C6H9NO7S (P-1): theory against experiment

### Volume
| source | value | notes |
|---|---|---|
| r2SCAN+rVV10 | 10.07 Å³/atom | calculated |
| experiment | 10.75 Å³/atom | 93 K, diffraction |